GGA-PBEsol run on MnFe₂Ni₉ (P4/mmm, No. 123), ε_biax = +1.6% in the (001) plane finished: out-of-plane strain normal to (001) = -1.843 %
GGA-PBEsol run on ordered In₀.₁₂₅Ga₀.₇₅Al₀.₁₂₅N (Cm, No. 8), -3% [100] uniaxial strain finished: unit-cell parameter a = 21.04 Å, b-axis length = 3.234 Å, unit-cell edge length c = 5.596 Å, density = 6.042 g/cm3, average nearest-neighbor distance = 1.929 Å, d_min(Ga–first shell) = 1.885 Å
r²SCAN run on SrCaHfTiO6 (F-43m) finished: electron effective mass m* = 0.66 mₑ
GGA-PBEsol run on gamma′-Co₃Al finished: DOS near EF (about ±0.2 eV) = 1.589 states/eV per atom, mean Fermi velocity ⟨vF⟩ = 1.633 10⁵ m/s, spin polarisation of the electronic states near the Fermi level = -76.12 %, maximum atom-resolved spin moment = 1.277 μB
SevenNet-0 (machine-learned potential) run on ordered CeSn₀.₅Si₀.₅O₄ (I4̄m2, No. 119), ε_biax = -1% in the (110) plane finished: minimum optical phonon frequency ω_min at the Γ point (imaginary modes negative) = 77.53 cm^-1
r²SCAN run on InCuO (P4₃22, No. 95), at 3 GPa finished: unit-cell parameter a = 4.735 Å, unit-cell edge length c = 9.214 Å, density = 6.248 g/cm3, average nearest-neighbor distance = 1.980 Å, d_min(Cu–first shell) = 1.819 Å, maximum distance from Cu to its first-shell neighbors = 1.819 Å
GGA-PBE run on SrNi₂As₂ (P4/nmm, No. 129) finished: computed band gap = 0.0 eV [expt.: SrNi2As2 (I4/mmm): band gap 0 eV (a metal, no gap)]
GGA-PBEsol run on rutile TiO₂ (P4₂/mnm, No. 136), ε_biax = +0.75% in the (001) plane finished: computed direct gap Eg,dir = 1.841 eV [expt.: unstrained TiO2 (rutile, P42/mnm): smallest direct gap 3.2 eV]
LDA run on MgSnO₂ (P4mm, No. 99) finished: V/N = 17 Å3/atom
GLLB-SC run on Li₂NbBiO₆ (R3̄, No. 148), +1.5% [0001] uniaxial strain finished: computed direct gap Eg,dir = 3.245 eV
RPBE run on AgCrSeTe (R3m, No. 160), at 8 GPa finished: DOS near EF (about ±0.2 eV) = 0.310 states/eV per atom, mean Fermi velocity ⟨vF⟩ = 4.117 10⁵ m/s, spin polarisation of the electronic states near the Fermi level = 98.30 %, maximum atom-resolved spin moment = 3.131 μB
GGA-PBEsol run on AlBNAs (Pmm2, No. 25), at 12 GPa finished: unit-cell parameter a = 2.661 Å, b-axis length = 3.520 Å, unit-cell edge length c = 4.812 Å, density = 4.669 g/cm3, average nearest-neighbor distance = 1.781 Å, d_min(N–first shell) = 1.549 Å
GW (G₀W₀@PBE) run on ordered Ga₀.₅Al₀.₅P₀.₇₅As₀.₂₅ (Amm2, No. 38), [001], [010] shear strain component = +1.8% finished: computed band gap = 2.0 eV
PBE+D3(BJ) run on ZrSiS (P4/nmm, No. 129) (remark: doubtful) finished: VRH shear modulus G = 97.98 GPa, aggregate Young's modulus Y (VRH) = 238.2 GPa, elastic modulus C11 = 273.4 GPa, elastic modulus C12 = 82.02 GPa, elastic modulus C13 = 79.48 GPa, elastic modulus C33 = 231.2 GPa
PET-OMat-S (machine-learned potential) run on La₂FeCoSi₂ (P4̄m2, No. 115), ε_biax = -0.75% in the (001) plane finished: V/N = 20 Å3/atom
r²SCAN run on Ti₂MoPtSi₄ (Pm, No. 6), ε_biax = +1% in the (001) plane finished: maximum distance from Mo to its first-shell neighbors = 2.769 Å, out-of-plane strain normal to (001) = -1.434 %